DFT results

Crystal; Symmetry; Case; Method; Remark; Result; lab value
Ca3Cu4Ga4; I-43m; -; GGA-PBEsol; -; formation energy from the elements -0.3 eV atom⁻¹; -
Ta3NbTi2C6; P3m1; neutral V_Ti center (site 1 of 2), 48-atom cell, from the pure elements; GGA-PBEsol; -; E_form 7.0 eV; -
PbSn4S5(100) surface; I4; 9.1 Å film; r²SCAN; -; surface energy σ 0.1 J/m²; -
L21 HfCo2Sn; -; Ni_Co center, 1 in 16; PBEsol+DMFT; -; "highest long-lived on-site d-electron moment in the paramagnetic (PM) phase 0.541 μB; maximum short-time (τ = 0) d-shell moment 1.439 μB"; -
Ta2SnO6(010) surface; C2/m; 7.7 Å film; HISS; -; IP 6.5 eV; -
V4Cr3Ir; P4/mmm; Hf_V center, 1 in 16; GGA-PBEsol; -; energy of substitution 0.9 eV; -
Ti6N5(110) surface; C2/m; 4.3 Å film; HSE; doubtful: it includes the strain energy of another functional's geometry; surface energy σ 2.6 J/m²; -
barium zirconium oxide; I4/mcm; -; HSE; -; mean atomic volume 15 Å³ per atom; BaZrO3 (Pm-3m): volume 14.73 Å³/atom (diffraction)
Mg3Cd5Se8; Pm; neutral Se vacancy (site 1 of 6), 32-atom cell; HSE; -; "calculated widest DOS gap near the Fermi level EF 2.663 eV; calculated energy gap between occupied and unoccupied states 2.663 eV"; -
MnFeAl2(110) surface; Fm-3m; 6.1 Å film; HSE; doubtful; vacuum work function 4.7 eV; -
Ti3FeIr2(101) surface; P4/mmm; 14.0 Å film; HSE; -; vacuum work function 3.6 eV; -
CsMnVCl6(11-20) surface; P312; 6.3 Å film; GGA-PBEsol; -; surface energy σ 0.1 J/m²; -
V3B4(010) surface; Immm; 7.5 Å film; MACE-MPA-0 (machine-learned potential); -; surface energy σ 4.0 J/m²; -
CuBS2; I-42d; Pt_B center, 1 in 8; r2SCAN+rVV10; -; energy of substitution 2.0 eV; -
chalcopyrite-type zinc germanium diphosphide; -; Ru_Zn center, 1 in 8; r²SCAN; -; energy of substitution 1.3 eV; -
W2MoAl3N6; P3m1; neutral W-on-Mo antisite, 48-atom cell; r²SCAN; doubtful: the cells may differ in a second way, such as a distortion that only some of them made, so their differences needn't come from the stated change; largest displacement magnitude among host-lattice atoms 0.209 Å; -
BaPd2SnSb; P4/nmm; -; PET-MAD-S 1.6 (machine-learned potential); -; compression modulus 71 GPa; -
NaCl-type cadmium(II) selenide; -; Li_Cd center, 1 in 16; r²SCAN; -; "a 5.682 Å; average nearest-neighbor distance at the 6-coordinate dopant site 2.873 Å; per-atom volume change ΔV/V0 -0.732 %"; -
Cd2HgTe3; Cc; Pb substituting for Hg, 1 in 6; GGA-PBEsol; -; energy of substitution 0.3 eV; -
Sb2AsS2; C2/m; -; r2SCAN0; -; "calculated widest DOS gap near the Fermi level EF 1.410 eV; calculated energy gap between occupied and unoccupied states 1.410 eV"; -
TiMnRuSn(110) surface; F-43m; 6.5 Å film; r²SCAN; doubtful; vacuum work function 4.4 eV; -
Sc2InN3(100) surface; P4/nmm; 9.6 Å film; r²SCAN; -; "nearest-neighbor distance averaged over all atoms 2.167 Å; slab thickness between the outermost nuclei 8.124 Å; shortest interatomic distance 2.101 Å"; -
WC-type tantalum(III) nitride; -; Ti_Ta center, 1 in 18; HSE; -; density of states within about 0.4 eV of the Fermi energy 0.162 states/eV per atom; -
Mg3Y3Au2Ag; P-62m; -; DFT-LDA; -; density of states within about 0.4 eV of the Fermi energy 0.793 states/eV per atom; -